Calculations on Al6AsP2Sb3 in C2/m with HSE yield a near-Fermi-level density of states (DOS, window half-width ≈ 0.4 eV) of 0.300 states/eV per atom.
Calculations on L21 Co2FeAl (-3% biaxial strain in the (001) plane) with SevenNet-0 (machine-learned potential) yield a V/N of 11.4 Å3/atom.
With DD-RSH-CAM, we obtain for BaSnWO6 in P312, No. 149 (on the lattice of SrSnWO6) a theoretical minimum direct band gap of 5.467 eV.
With PET-OMAD-S (machine-learned potential), we obtain for Ti2PtPd3 in Pmm2 a ΔEf of -0.72 eV/atom.
With AM05, we obtain for Ga3Al2P4As in R3m, No. 160 a conduction-band effective mass of 0.36 m_e.
Calculations on hexagonal LiO in P63/mmc with mBJ yield a theoretical minimum direct band gap of 4.812 eV. Experimentally, it has an optical gap of 3.0 eV (powder, 295 K, UV/Vis diffuse reflectance).
With PET-OMat-S (machine-learned potential), we obtain for RuSn2 in I4/mcm, No. 140 (remark: without LO-TO splitting) a highest optical phonon frequency at Γ of 216 cm-1.
Calculations on MgAgGaTe3 in Cm with r²SCAN yield a theoretical bandgap energy of 0.58 eV.
Calculations on VCrC in P3m1, No. 156 with GGA-PBEsol yield a bulk modulus of 250 GPa.
Calculations on CdCo2P2 in I4/mmm (+0.75% biaxial strain in the (100) plane) with r²SCAN yield a near-Fermi-level density of states (DOS, window half-width ≈ 0.2 eV) of 0.613 states/eV per atom, a strain energy Es of 1.180 meV atom⁻¹ and an average in-plane stress (tensile positive) of 1.904 GPa.
Calculations on BaLaCa2Pt in P4/mmm, No. 123 with GGA-PBEsol yield a V/N of 37.3 Å3/atom.
With HSEsol, we obtain for SrHg3Ga in I4mm (-0.75% uniaxial strain along [100]) a theoretical bandgap energy of 0.00 eV.
Calculations on CaYPt2Cd in C2, No. 5 with r²SCAN yield a ρ_calc of 9.579 g cm⁻³, an average nearest-neighbor distance of 2.804 Å, a Ca–neighbour distance averaged over the 15 closest atoms of 3.353 Å and an Y–neighbour distance averaged over the 15 closest atoms of 3.347 Å.
Calculations on Hf2TaNbGe2 in Immm, No. 71 (+3% shear strain between [001] and [010]) with HSE yield a theoretical bandgap energy of 0.00 eV.
With SCAN+rVV10, we obtain for InAl3P3As in P3m1, No. 156 a ΔEf of -0.57 eV/atom.
Calculations on ScIn2S4 in Imma, No. 74 with HISS yield a near-Fermi-level density of states (DOS, window half-width ≈ 0.4 eV) of 0.332 states/eV per atom.
With r²SCAN, we obtain for Pd2CdCu3 in P4/mmm, No. 123 a ρ_calc of 10.21 g cm⁻³, an average nearest-neighbor distance of 2.607 Å, an a-axis lattice constant of 3.123 Å, a c-axis length of 8.601 Å and a mean bond length between the Cd site and its 14 nearest neighbours of 2.856 Å.
With MACE-MPA-0+D3(BJ) (machine-learned potential), we obtain for TlO in I4/mmm, No. 139 a ΔEf of -0.73 eV/atom.
Calculations on HfNbCSn in P63mc with MACE-MPA-0 (machine-learned potential) yield a V/N of 16.8 Å3/atom.
Calculations on Mg3ZnTe4 in P-43m, No. 215 with HISS yield a theoretical bandgap energy of 3.12 eV.
With r2SCAN+D3(BJ)-ATM, we obtain for SrZnSO5 in C2/c a conduction-band effective mass of 0.38 m_e.
Calculations on MgCd2ZnSSe3 in Pm, No. 6 with r²SCAN yield a conduction-band effective mass of 0.15 m_e.
Calculations on Rb2CdF6 in Fm-3m, No. 225 with DFT-LDA (remark: doubtful: a missing or small moment may come from starting with too little spin, or none) yield a near-Fermi-level density of states (DOS, window half-width ≈ 0.2 eV) of 0.852 states/eV per atom.
Calculations on HfRhCuAl in F-43m, No. 216 with HISS yield a theoretical bandgap energy of 0.00 eV.
With r2SCAN+D3(BJ), we obtain for SnPt3S8 in C2/m, No. 12 a ρ_calc of 6.706 g cm⁻³, an average nearest-neighbor distance of 2.404 Å, an a-axis lattice constant of 22.37 Å, a unit-cell parameter b of 3.575 Å, a c-axis length of 6.183 Å and a β (conventional cell) of 105.9 degrees.
Calculations on Sr2YAgF8 in I4/mmm, No. 139 with DD-RSH-CAM yield a theoretical bandgap energy of 9.13 eV.
With HSE, we obtain for YRh3B2 in P6/mmm, No. 191 a ΔEf of -0.91 eV/atom.
Calculations on cubic Cs2NaAlF6 in Fm-3m with HSE06+BSE yield a binding energy Eb of the lowest-energy direct exciton of 1.347 eV and an index of refraction at 589 nm (excitons included) of 1.555.
Calculations on PdNiSn4 in R-3m, No. 166 (on the lattice of CoNiSn4) with GGA-PBEsol (remark: without LO-TO splitting) yield a highest optical phonon frequency at Γ of 207 cm-1.
Calculations on KZn2AlS4 in I-42m, No. 121 with GGA-PBEsol yield a static k value of 9.4.
Calculations on LiNbRhGa in F-43m, No. 216 with PET-MAD-S 1.6+D3(BJ) (machine-learned potential) yield a min. optical phonon freq. at Γ (imag. as negative) of 197.6 cm-1, a lattice thermal conductivity at room temperature, averaged over x, y and z of 17.03 W/m-K and a κl,avg (300 K, no isotope scattering) of 17.45 W/m-K.
Calculations on CuIn2AsSe2 in I-4m2, No. 119 (+3% biaxial strain in the (001) plane) with MACE-MPA-0 (machine-learned potential) yield a min. optical phonon freq. at Γ (imag. as negative) of 49.72 cm-1.